Simulation summary

Crystal  Symmetry  Case  Theory  Remark  Result  observed
CaSO4  F-43m  -2% uniaxial strain along [111]  r2SCAN  without LO-TO splitting  highest zone-center phonon frequency 1129 cm⁻¹  unstrained CaSO4 (Cmcm): highest zone-centre phonon = 1160 cm⁻¹ (Raman)
CaO3Sn2  P4/nmm, No. 129  -  LDA  -  lowest optical phonon at the zone centre (negative if imaginary) 37.83 cm⁻¹  -
ordered In0.8Ga0.2Sb  R3m, No. 160  uniaxial ε_[11-20] = +1%, ε_⊥ = 0  PET-OMAD-S (machine-learned potential)  -  energy relative to the unstrained cell 0.774 meV/atom; uniaxial stress, positive in tension 0.724 GPa  -
pyrochlore bismuth tin oxide  Fd-3m, No. 227  under 4.5 GPa pressure  HSE06@PBE  -  computed smallest direct gap 4.162 eV  -
tin(II) oxide  Pmn21, No. 31  [001] axis strained uniaxially by +1%  PBEsol+D3(BJ)  doubtful: it relaxed to a cell whose proportions differ from the given one's by over 8%  lowest optical phonon at the zone centre (negative if imaginary) 84.74 cm⁻¹  -
xifengite (Fe5Si3)  -  -1.2% (0001) biaxial strain  PBEsol  -  density of states within about 0.4 eV of the Fermi level 0.881 states/eV per atom; spin polarisation near the Fermi level -29.95 %; largest spin moment on one atom 1.617 μB; energy relative to the unstrained cell 4.461 meV/atom; mean in-plane stress, positive in tension -5.568 GPa  unstrained Fe5Si3 (Mn5Si3 type, P63/mcm): ordered moment = 1.55 μB (for Fe, other of two inequivalent Fe sites)
ThBiTe  P4/nmm  -  AM05  -  density of states within about 0.2 eV of the Fermi level 0.472 states/eV per atom  -
TaVN2  P-3m1  -  MACE-MPA-0 (machine-learned potential)  -  volume 10.0 Å³ per atom  -
Fe2GaP  P21, No. 4  +4.5% (001) biaxial strain  PET-OMat-S (machine-learned potential)  -  volume 12.4 Å³ per atom  -
ordered Hf0.5Ti0.5O2  I-4m2, No. 119  [001] axis strained uniaxially by +2%  MACE-MPA-0 (machine-learned potential)  -  volume 13.1 Å³ per atom  -
Au2CuSn3  R-3c, No. 167  under 1.5 GPa pressure  PBEsol  -  volume 20.9 Å³ per atom  -
scandium orthotantalate  Pc, No. 7  under 6 GPa pressure  PBE0  -  computed smallest direct gap 5.625 eV  -